Simulation summary

We ran r2SCAN on Ba2AlNbO6 (Fm-3m) and found that its mean atomic volume is 12.7 Å³/atom.
When YNi2Si2 (I4/mmm) is calculated with r2SCAN, the calculated density is 5.89 g/cm³, the energy relative to competing phases is -60 meV per atom, the cohesion energy is 5.43 eV per atom and the total DOS at the Fermi energy is 0.58 per eV per atom.
We ran a learned potential, on slabs that it relaxed and DFT didn't on BaEuO2 (R-3m) and found that its area-weighted surface energy of the Wulff shape (MLIP-relaxed slabs, no DFT relaxation) is 0.55 J m⁻², its surface area share of the dominant form in the equilibrium morphology (slabs relaxed by ML potential, not DFT) is 100 %, its Wulff shape flatness (MLIP-relaxed slabs, no DFT relaxation) is 1, its elongation of the equilibrium crystal shape from slabs relaxed with a machine-learned potential rather than DFT is 1.02 and its Wulff shape sphericity (MLIP-relaxed slabs, no DFT relaxation) is 0.81.
When ScWReO8(11-20) surface (P3m1) is calculated with band alignment (HSE06, as a correction to r²SCAN+rVV10), the HSE06 limiting barrier height for carriers from GaAs is -0.45 eV, the electron injection barrier from GaAs at the most stable face (HSE06) is -0.45 eV and the E_v(GaAs) − E_v (HSE06, lowest-energy facet) is 3.58 eV.
We ran r2SCAN on the H interstitial in Ca5Pt2 (C2/c) and found that its H–host binding energy for a single guest atom is 0.73 eV, its relaxation volume Ω_rel of an interstitial hydrogen atom is -7.4 Å3 and its M_tot(host cell + one H atom) − M_tot(host cell) is 0.00 μ_B.
When MoTeO6 (R-3) is calculated with r²SCAN+D4, the calculated density is 5.59 g/cm³ and the energy relative to competing phases is 54 meV per atom.
We ran r2SCAN on Mg2In(310) surface (Cmcm) and found that its surface energy σ is 0.58 J m⁻².
We ran RPBE on −1% strained Au(111) with a surface layer of Pd and a subsurface layer of Rh and found that its d-band centre position E_d is -1.87 eV.
We ran r2SCAN on Na2ThP2 (R-3m) and found that its heat of formation is -0.98 eV per atom.
When AlAsO4 (Cmmm) is calculated with GW (G0W0 from r²SCAN), the calculated E_gap is 4.51 eV.
We ran a calculation of Ce³⁺'s light (PBEsol ΔSCF and a learned potential's force constants) on Sr3H2(BH4)2F2 (P21/c) and found that its spectral width of each of the two Ce³⁺ luminescence bands at room temperature is 386 meV.
We ran r2SCAN on Na5LuMo4O16 (I41/a) and found that its mean atomic volume is 13.9 Å³/atom. In the lab, it shows a volume of 14.04 Å³/atom (diffraction).